| crystal | symmetry | method | highest energy above the Pourbaix hull at pH 2 for potentials from 0.9 to 1.5 V [eV atom⁻¹] |
|---|---|---|---|
| CoO2 | P42/mnm | a Pourbaix diagram (r²SCAN, with tabulated energies of ions and oxides) | 0.56 |